KLiSnS2 (C2/m), at 3 GPa | DFT (PBEsol) (remark: without LO-TO splitting) | highest optical phonon frequency at Γ: 488 cm⁻¹
ordered In0.75Al0.25As0.25Sb0.75 (Pm) | hybrid DFT (HSE06) | theoretical energy band gap: 0.25 eV
A-type Y2O3 (P-3m1), +5.4% shear strain between [0001] and [11-20] | MACE-MPA-0+D3(BJ) (machine-learned potential) | strain energy: 10.91 meV per atom | shearing stress (τ): 4.758 GPa
LaCr2Si2C (P4/mmm), +1% uniaxial strain along [001], other dimensions held | hybrid DFT (HSE06) | near-Fermi-level density of states (DOS, window half-width ≈ 0.2 eV): 0.301 states/eV per atom | strain energy: 1.361 meV per atom | uniaxial stress σ (positive in tension): 3.053 GPa
ScInS3 (P21/m), +0.75% uniaxial strain along [010] | HSE06+D3 | theoretical smallest direct gap: 2.921 eV | strain energy: 0.780 meV per atom | uniaxial stress σ (positive in tension): 0.652 GPa
Hg5Zn2Se7 (I-4m2) | DFT (r2SCAN) | frequency of the lowest Γ-point optical mode (negative values denote imaginary frequencies): 11.24 cm⁻¹ | directionally averaged lattice thermal conductivity κL at room temperature: 0.638 W/mK | κ_lat ⊥ c at room temperature: 0.755 W/mK | κl,avg (300 K, no isotope scattering): 0.642 W/mK
LaIrSb (P63/mmc) | DFT (PBEsol) (remark: without LO-TO splitting) | highest optical phonon frequency at Γ: 202 cm⁻¹
LiAlSe2 (I-42d), on the lattice of LiAlS2 | mBJ | theoretical energy band gap: 3.61 eV; vs experiment: unstrained LiAlSe2 (Pna21): band gap 3.6 eV (powder, optical band gap)